DFT results

With r²SCAN, we obtain for NiPt₂Te₄ (C2/m) an energy of formation of -0.26 eV per atom.
Calculations on C15H12ClNO5 (P-1) with r²SCAN+rVV10 shifted to the HSE06 gap yield an onset of direct absorption at 1 per μm of 3.35 eV, a theoretical onset above band gap of 0.00 eV, an onset of direct absorption at 10 per μm of 3.88 eV, a direct absorption at 589 nm of 0.00 per μm and an efficiency of an ideal solar cell 0.5 μm thick by direct absorption of 2.0 %.
Calculations on Ca₁₀(AsO₄)₆(CO₃) (P1) with r²SCAN yield a mean Bader charge (Ca) of 1.65 e, a mean Bader charge (C) of 2.37 e, a mean Bader charge (As) of 2.80 e and a mean Bader charge (O) of -1.32 e.
With r²SCAN shifted to the HSE06 gap+SOC, we obtain for SrPbHf₂O₆ (Imm2) a refractive index at long wavelengths of 2.19, an electronic permittivity of 4.79, a refractive index at 589 nm of 2.26, a birefringence at long wavelengths of 0.013, a birefringence at 589 nm of 0.013 and a Abbe number of 24.
Calculations on Au5Zn2Al2 (C2/m) with r²SCAN yield a field gradient Vzz (Zn) of 1.29 ×10²¹ V/m², a field gradient's asymmetry (Zn) of 0.75, a quadrupole coupling size (Zn) of 3.81 MHz, a highest NQR line (Zn) of 1.05 MHz, a field gradient Vzz (Al) of 0.63 ×10²¹ V/m² and a field gradient's asymmetry (Al) of 0.13.
With r²SCAN, we obtain for NiPt (P4/nmm) a site moments (Ni) of 0.89 μB and a site moments (Pt) of 0.23 μB. Experimentally, Ni0.5Pt0.5 (alloy, Fm-3m) has an ordered moment of 0.28 μB (for Ni, magnetic diffuse neutron scattering) and an ordered moment of 0.17 μB (for Pt, magnetic diffuse neutron scattering).
With r²SCAN+rVV10, we obtain for Cs₂RbAlAs₂ (Ibam) a hole mass (along a) of 0.56 m_e, a hole mass (along c) of 0.65 m_e and a hole mass (along b) of 5.1 m_e.
With r²SCAN+rVV10, we obtain for Rb₂AgAsS₄ (Fddd) a volume of 28.7 Å³ per atom.
Calculations on TiNi₄Pt₇ (P1̄) with r²SCAN yield a nearest neighbours (Ni–Pt) of 2.61 Å, a nearest neighbours (Ni–Ni) of 2.62 Å and a nearest neighbours (Ti–Pt) of 2.66 Å.
With r²SCAN, we obtain for Sc₂PdSi (Amm2) a plasma frequency of 3.40 eV, a rms Fermi velocity of 4.16 ×10⁵ m/s, a resistivity times mean free path of 19.1 ×10⁻¹⁶ Ω m², a lowest plasma frequency of 1.73 eV, a highest plasma frequency of 5.22 eV and a resistivity times mean free path along best axis of 8.89 ×10⁻¹⁶ Ω m².
With r²SCAN+rVV10, we obtain for SrCaTe2 (R-3m) a gap slope with pressure of -68.0 meV/GPa, a theoretical gap slope with log volume of 2.66 eV, a theoretical least direct gap slope with log volume of 1.62 eV and a hydrostatic bulk modulus of 39.1 GPa.
With r²SCAN+rVV10, we obtain for Gd₇CoI₁₂ (P1) a bulk over shear modulus of 1.70, a longitudinal sound speed of 2.63 km/s, a transverse sound speed of 1.51 km/s, a mean sound speed of 1.68 km/s, a Debye temperature of 151 K and a minimum lattice thermal conductivity of 0.29 W/(m K).